Calculated properties

## magnesium selenate (Cmcm), on the lattice of MgMoO4
r²SCAN results
mean nearest-neighbour (NN) spacing: 1.718 Å
average distance from the Se site to its 4 nearest neighbors: 1.656 Å

## BaCu2 (Fd-3m)
r²SCAN results
average volume per atom: 21 A^3/atom

## TiRuCoGa (F-43m), at 8 GPa
HISS results
remark: doubtful
calculated energy band gap: 0.8 eV

## CrSe4Te2W2 (P3m1), -1.2% uniaxial strain along [0001]
GW (G0W0@HSE06) results
remark: not the ground state; doubtful: the differences between the cells may be largely numerical noise or rounding
calculated energy band gap: 0.9 eV

## ordered Cd0.2Zn0.8S (R3m)
Stillinger-Weber (force field) results
lowest zone-center optical phonon frequency (negative if imaginary): 46.84 cm⁻¹

## In4Se5S (Pm), on the lattice of Sc4Se5S
DD-RSH-CAM results
calculated energy band gap: 1.4 eV

## BaO3Ta (Pm-3m)
SCAN results
DOS within ~0.2 eV of EF: 0.236 states/eV per atom

## cubic cerium dioxide
GGA-PBEsol results
remark: without LO-TO splitting
highest-frequency Γ mode without LO–TO splitting: 435 cm⁻¹
measured: highest zone-centre phonon 465 cm⁻¹ (fluorite)